Simulation summary

compound	space group	system	functional	remark	result	measured
Pt₃Cu₅	P2/m	-	DFT-PBE	-	N(E) within ~0.2 eV of E_F 0.560 states/eV per atom	-
Ti2NbCo4Al5	Pm	-2.25% biaxial strain in the (100) plane	DFT-PBEsol	-	lattice constant a 5.469 Å; unit-cell edge length b 3.593 Å; cell parameter along the c axis 8.349 Å; mass density 5.922 g/cm³; average distance from each atom to its closest neighbor 2.504 Å; minimum first-shell distance around Nb 2.558 Å	-
HfZrW₃Ti₃Si₈	Pmm2	(001) biaxial strain, ε = +1.2%	DFT-PBE	-	lattice constant a 3.174 Å; unit-cell edge length b 8.172 Å; cell parameter along the c axis 9.796 Å; mass density 7.774 g/cm³; average distance from each atom to its closest neighbor 2.642 Å; minimum first-shell distance around Zr 2.752 Å	-
molybdenum ditelluride (MoTe₂)	-	freestanding sheet	DFT (LDA)	-	lowest optical phonon frequency at Γ (imaginary shown as negative) 120.2 cm⁻¹	-
Ge₃SiO₈	P2/m	(100) biaxial strain, ε = -1%	DFT-PBE	-	direction-averaged hole mass m_h (harmonic mean) 1.382 m0; ΔE vs. the undeformed cell 2.519 meV/atom; ⟨σ_∥⟩ (tension positive) -4.141 GPa	-
ZrTiSi₂	Pmmm	-	DFT (LDA)	-	N(E) within ~0.2 eV of E_F 0.508 states/eV per atom; Fermi velocity averaged over the Fermi surface 4.706 10⁵ m/s	-
Al4P2AsSb	Pmm2	+2% uniaxial strain along [010]	DFT-PBEsol	-	lattice constant a 4.024 Å; unit-cell edge length b 8.221 Å; cell parameter along the c axis 5.623 Å; mass density 3.272 g/cm³; average distance from each atom to its closest neighbor 2.440 Å; minimum first-shell distance around Al 2.406 Å	-
Co₂Pt₃Si₁₀	I4/mmm	(001) biaxial strain, ε = +2.4%	DFT (r2SCAN)	-	lattice constant a 3.953 Å; cell parameter along the c axis 28.21 Å; mass density 7.414 g/cm³; average distance from each atom to its closest neighbor 2.390 Å; minimum first-shell distance around Si 2.339 Å; largest Si–ligand distance in the first coordination shell 2.795 Å	-
TaAsBr	P-6m2	-	DFT (LDA)	-	formation energy -0.41 eV atom⁻¹	-
NaLiMn2O4	P2	-3% uniaxial strain along [001], other dimensions held	DFT-PBEsol	doubtful: the k-points may have missed a band edge, or a crossing of bands	electron band mass 1.78 m0	-
In₂SeS	R3m	-	PBEsol+D3(BJ)	-	atomic volume 26.0 Å3/atom	-
BaSrZr2O6	Amm2	+2.4% uniaxial strain along [001], other dimensions held	DFT (LDA)	doubtful	direction-averaged hole mass m_h (harmonic mean) 1.562 m0	-
1T-chromium diselenide	-	-	LDA (VWN)	-	N(E) within ~0.2 eV of E_F 0.617 states/eV per atom; Fermi velocity averaged over the Fermi surface 3.405 10⁵ m/s; spin polarisation of the electronic states near the Fermi level 74.91 %; largest on-site spin moment 2.298 Bohr magnetons	-
GdLaRu₄Si₄	Cmmm	(010) biaxial strain, ε = +0.5%	DFT-PBEsol	-	magnetic moment 0.71 μB per atom	-
CdSnS₃	R32	-	DFT-PBEsol	without LO-TO splitting	maximum zone-center phonon frequency (no LO-TO splitting) 326 cm⁻¹	-
Ta₂WMo₂	Fmmm	(001) biaxial strain, ε = +3%	DFT-PBEsol	-	largest W–ligand distance in the first coordination shell 2.864 Å; lattice strain perpendicular to the (001) planes -2.803 %	-
GaBi	R-3m	-	DFT-PBEsol	-	N(E) within ~0.2 eV of E_F 0.540 states/eV per atom	-
yttrium orthoaluminate (YAlO₃)	R-3c	-	DFT-PBE	-	formation energy -3.27 eV atom⁻¹	YAlO3 (perovskite, Pnma): formation enthalpy -1813.4 kJ/mol (298 K)
dhcp Mg	P63/mmc	started as P63/mmc	DFT-PBEsol	-	lattice constant a 3.190 Å; cell parameter along the c axis 10.25 Å; mass density 1.787 g/cm³; average distance from each atom to its closest neighbor 3.156 Å; minimum Mg–neighbor distance d_min 3.156 Å	Mg (phase not stated): density 1.74 g/cm³ (hexagonal)
W3ReS2Se6	Pm	+1.5% biaxial strain in the (001) plane	GFN1-xTB (tight binding)	-	N(E) within ~0.4 eV of E_F 0.231 states/eV per atom; ΔE vs. the undeformed cell 4.635 meV/atom; ⟨σ_∥⟩ (tension positive) 2.355 GPa	-
Li₂NbBiO₆	R3	-	DFT (r2SCAN)	doubtful	direction-averaged hole mass m_h (harmonic mean) 1.990 m0	-
ZrFe₆Ge₆	P6/mmm	-	DFT (r2SCAN)	-	magnetic moment 1.11 μB per atom	-
In₃NPAs	P3m1	-	DFT-PBEsol	-	formation energy 0.04 eV atom⁻¹	-
CoFePBr	-	freestanding sheet	DFT-PBEsol	-	average distance from each atom to its closest neighbor 2.183 Å; distance between the outermost atomic planes 2.593 Å; lattice constant a 3.585 Å; unit-cell edge length b 3.662 Å; mean distance d_avg of the 8 nearest atoms from the Co site 2.399 Å	-
CdInAlO₄	R3m	(0001) biaxial strain, ε = -0.75%	DFT-PBEsol	doubtful	orientationally averaged electronic relative permittivity ε_r,∞ 4.651; directionally averaged long-wavelength refractive index 2.156	-
Ta2Nb3C5	C2/m	-	SevenNet-l3i5 (machine-learned potential)	without LO-TO splitting	maximum zone-center phonon frequency (no LO-TO splitting) 640 cm⁻¹	-
HfWN₂	P-6	(0001) biaxial strain, ε = +2.25%	DFT (r2SCAN)	-	lattice constant a 5.349 Å; cell parameter along the c axis 5.768 Å; mass density 13.61 g/cm³; average distance from each atom to its closest neighbor 2.119 Å; minimum first-shell distance around W 2.039 Å; largest W–ligand distance in the first coordination shell 2.167 Å	-
TiBiFe₂O₆	R3	-	SevenNet-0 (machine-learned potential)	not the ground state	bulk elastic modulus 112 GPa	-
GaAlO₃	R3c	(0001) biaxial strain, ε = -0.5%	DFT (LDA)	-	lattice strain perpendicular to the (0001) planes 0.332 %	-
body-centered cubic molybdenum	-	-	DFT (r2SCAN)	-	atomic volume 15.7 Å3/atom	volume 15.59 Å³/atom (diffraction)
Mg₂HfSnO₆	P4/mmm	-	DFT-PBE	-	atomic volume 13.5 Å3/atom	-
HfZrS₄	Pc	lattice parameters set to HfTiS₄ values	DFT-PBEsol	-	electron band mass 0.54 m0	-